First-principles data

Q: What does r2SCAN+U give for Ti₂OF₅ (No. 44)?
A: The ΔH_f is -3.57 eV atom⁻¹.

Task: estimate the r²SCAN result for rock salt zirconium carbide (No. 225).
Answer: cell volume per atom 13.1 Å3/atom
Experiment gives ZrC (Fm-3m) a volume of 12.98 Å³/atom (298 K, diffraction).

Task: estimate the LDA result for LiF (P42/mnm) (compare: structure).
Answer: computed LDA band gap 7.66 eV
Measurements on LiF (NaCl structure, Fm-3m) find a band gap of 13.6 eV.

Task: estimate the r2SCAN+U result for V₂O₅ (vanadium pentoxide) (No. 80) (nonmagnetic calculation).
Answer: cell volume per atom 23.5 Å3/atom
Experiment gives V2O5 (Pmmn) a volume of 12.80 Å³/atom (292 K, diffraction).

Task: estimate the r²SCAN result for Pd₁₃Te₅ (No. 87).
Answer: net magnetization 0.00 μB per atom

Q: What does r2SCAN+U give for Cs3NiO2(O2)2 (P-1)?
A: The mass density is 4.03 g/cc.

Task: estimate the r²SCAN result for Ba₃Sc₄O₉ (No. 166).
Answer: shear modulus G 68 GPa and Young modulus 174 GPa

Task: estimate the the RPA on formation and cohesion (on PBEsol's orbitals) result for La₂BiAs (No. 166) (remark: from grey As).
Answer: random-phase-approximation (RPA) formation energy -1.39 eV atom⁻¹

Task: estimate the r2SCAN+U+rVV10 result for AgTiCl6 (P-1).
Answer: cell volume per atom 24.4 Å3/atom

Task: estimate the r²SCAN result for Cr₅O₈ (No. 12).
Answer: cell volume per atom 9.7 Å3/atom

Q: What does the learned potential PET-MAD give for RbK₃SnO₃ (No. 1)?
A: The E(lowest other structure found) − E(crystal) with both relaxed by an MLIP alone is -39 meV per atom.

Q: What does r²SCAN give for ReF₄ (rhenium tetrafluoride) (No. 13)?
A: The net magnetization is 0.00 μB per atom.

Q: What does r2SCAN+D4 give for AuSbCl₇ (No. 5)?
A: The mass density is 3.55 g/cc and the formation energy with respect to competing phases is 14 meV per atom.

Task: estimate the r2SCAN, Reuss's bound at 300 K result for Mg2Fe(CN)6 (P-31m).
Answer: Reuss bulk modulus K_R at 300 K (r2SCAN) 67.8 GPa

Task: estimate the r²SCAN result for Ce₂AsO₂ (No. 194).
Answer: bulk modulus B 112 GPa

Task: estimate the r²SCAN result for Gd2IrPt3 (R-3m).
Answer: ΔH_f -1.04 eV atom⁻¹

Q: What does r²SCAN give for Li₂HgO₂ (No. 166)?
A: The high-frequency dielectric constant ε_∞ (r2SCAN) is 3.94.

Task: estimate the HSE06 result for Zn₂Hf₅O₁₁F₂ (No. 1).
Answer: computed minimum direct band gap 5.55 eV, mass density 9.05 g/cc and formation energy with respect to competing phases 76 meV per atom

Task: estimate the GGA-PBE result for InTeBr (No. 14).
Answer: ΔH_f -0.58 eV atom⁻¹

Task: estimate the HSE06 result for chalcopyrite silver aluminum selenide.
Answer: computed minimum direct band gap 2.35 eV
Measurements on it find a band gap of 2.55 eV (chalcopyrite).

Q: What does r2SCAN+rVV10 give for CrMoBr₆ (No. 84)?
A: The ΔH_f is -0.88 eV atom⁻¹.

Q: What does r²SCAN give for Sr₂Pd₂Al (No. 43)?
A: The cell volume per atom is 24.7 Å3/atom.
In the lab, it shows a volume of 24.52 Å³/atom (293 K, diffraction).

Task: estimate the r²SCAN result for AgCuO₂ (No. 12).
Answer: mass density 7.03 g/cc, formation energy with respect to competing phases 28 meV per atom, atomisation energy per atom 3.59 eV atom⁻¹ and DOS at E_F 0.15 per eV per atom

Q: What does r²SCAN give for Gd2In (P63/mmc)?
A: The cell volume per atom is 28.9 Å3/atom.
Experimentally, it has a volume of 28.57 Å³/atom (diffraction).